{"compound": "Br₂Na₄O", "space_group": "I4/mmm", "measured": "volume = 21.77 Å³/atom (diffraction)", "method": "SevenNet-l3i5 (machine-learned potential)", "average volume per atom [A^3/atom]": 22.4}